- Pt2Ni2SiGe3 (Pm), +1% uniaxial strain along [001]: RPBE density of states within about 0.2 eV of the Fermi energy 0.368 states/eV per atom
- CaMnBi<sub>2</sub> (P4/nmm), +4.5% [110]/[001] shear strain: DFT-PBEsol (remark: not the ground state) density of states within about 0.2 eV of the Fermi energy 0.675 states/eV per atom, degree of spin polarisation around E<sub>F</sub> -16.96 %, largest single-site spin moment (m<sub>max</sub>) 3.634 Bohr magnetons; vs measured: unstrained CaMnBi2 (P4/nmm): ordered moment 3.73 μB (for Mn, 10 K, neutron powder diffraction)
- lanthanum cobaltite (Imma), ferromagnetic: DFT-PBE density of states within about 0.2 eV of the Fermi energy 0.740 states/eV per atom, degree of spin polarisation around E<sub>F</sub> -68.35 %, largest single-site spin moment (m<sub>max</sub>) 1.167 Bohr magnetons
- Ru<sub>5</sub>Ir (R32), ε_[11-20] = -1%, uniaxial: vdW-DF-C09 density of states within about 0.2 eV of the Fermi energy 0.829 states/eV per atom, energy difference ΔE with respect to the unstrained lattice 2.158 meV per atom, σ<sub>uniaxial</sub> (tensile > 0) -5.402 GPa
- LaYTe<sub>6</sub> (Amm2), under biaxial strain of -0.5% in the (001) plane: PBE+D3(BJ) density of states within about 0.2 eV of the Fermi energy 0.239 states/eV per atom, energy difference ΔE with respect to the unstrained lattice 0.598 meV per atom, mean in-plane stress σ<sub>∥</sub> (positive = tensile) -0.763 GPa
- PtNiGeSi (Pmc2<sub>1</sub>): DFT-PBE density of states within about 0.2 eV of the Fermi energy 0.279 states/eV per atom
- Zr2Rh4AlBi (R-3m): DFT (LDA) density of states within about 0.2 eV of the Fermi energy 0.414 states/eV per atom
- La<sub>2</sub>FeCoSi<sub>2</sub> (P-4m2): LAK (remark: doubtful: the average over energy may be far from the value at the Fermi level itself, and can even change the other way) density of states within about 0.2 eV of the Fermi energy 0.482 states/eV per atom
- MoReSe4 (P-6m2), at 1.5 GPa: DFT (LDA) density of states within about 0.2 eV of the Fermi energy 0.516 states/eV per atom
- In<sub>2</sub>GaSbAs<sub>2</sub> (P3m1), ε_[0001] = -1.6%, uniaxial: DFT-PBE density of states within about 0.2 eV of the Fermi energy 0.067 states/eV per atom
- AlCu (P-6m2), +2% uniaxial strain along [1-100], other dimensions held: AM05 density of states within about 0.2 eV of the Fermi energy 0.248 states/eV per atom, ⟨v<sub>F</sub>⟩ 8.308 10⁵ m/s, energy difference ΔE with respect to the unstrained lattice 2.252 meV per atom, σ<sub>uniaxial</sub> (tensile > 0) 3.138 GPa
- SrCaAu<sub>4</sub>As<sub>4</sub> (C2/m): DFT-PBEsol density of states within about 0.2 eV of the Fermi energy 0.192 states/eV per atom
- 3C-barium ruthenate, at a pressure of 2 GPa: DFT-PBEsol density of states within about 0.2 eV of the Fermi energy 0.713 states/eV per atom, degree of spin polarisation around E<sub>F</sub> 3.16 %, largest single-site spin moment (m<sub>max</sub>) 0.563 Bohr magnetons
- NiZnSn<sub>2</sub> (P-3m1): DFT-PBEsol density of states within about 0.2 eV of the Fermi energy 0.384 states/eV per atom, ⟨v<sub>F</sub>⟩ 8.910 10⁵ m/s, G<sub>Hill</sub> 39.77 GPa, Young's modulus (Voigt–Reuss–Hill average) 103.6 GPa, elastic stiffness constant C<sub>11</sub> 137.2 GPa, elastic stiffness constant C<sub>12</sub> 71.04 GPa
- In2TeS (R-3m): DFT-PBEsol density of states within about 0.2 eV of the Fermi energy 0.469 states/eV per atom, ⟨v<sub>F</sub>⟩ 7.560 10⁵ m/s
- CrMoN<sub>2</sub> (Pmm2): DFT-PBEsol density of states within about 0.2 eV of the Fermi energy 0.625 states/eV per atom, ⟨v<sub>F</sub>⟩ 3.502 10⁵ m/s
- AlSb (Pmmn), -0.8% biaxial strain in the (100) plane: WC density of states within about 0.2 eV of the Fermi energy 0.492 states/eV per atom, ⟨v<sub>F</sub>⟩ 7.142 10⁵ m/s
- PtSn4-type IrSn<sub>4</sub>, under biaxial strain of +1.5% in the (001) plane, other dimensions fixed: DFT-PBEsol density of states within about 0.2 eV of the Fermi energy 0.435 states/eV per atom, mean in-plane stress σ<sub>∥</sub> (positive = tensile) 2.488 GPa
- GeSi<sub>3</sub>C<sub>4</sub> (Cm): GFN1-xTB (tight binding) density of states within about 0.2 eV of the Fermi energy 0.165 states/eV per atom
- VWN<sub>2</sub> (Imm2), under biaxial strain of +2% in the (010) plane, other dimensions fixed: rev-vdW-DF2 density of states within about 0.2 eV of the Fermi energy 0.543 states/eV per atom, ⟨v<sub>F</sub>⟩ 3.622 10⁵ m/s
- Ti<sub>3</sub>W<sub>3</sub>Sb<sub>2</sub> (R32): DFT (LDA) density of states within about 0.2 eV of the Fermi energy 0.482 states/eV per atom
- Y2Mg3Zn5 (Amm2): DFT (r2SCAN) density of states within about 0.2 eV of the Fermi energy 0.493 states/eV per atom
- Ga<sub>4</sub>Sb<sub>3</sub>P (P-43m), under biaxial strain of +1% in the (001) plane: DFT-PBE density of states within about 0.2 eV of the Fermi energy 0.022 states/eV per atom, energy difference ΔE with respect to the unstrained lattice 1.366 meV per atom, mean in-plane stress σ<sub>∥</sub> (positive = tensile) 0.846 GPa
- A15 Ta3Au (Pm-3n), +1.5% biaxial strain in the (001) plane: WC density of states within about 0.2 eV of the Fermi energy 1.409 states/eV per atom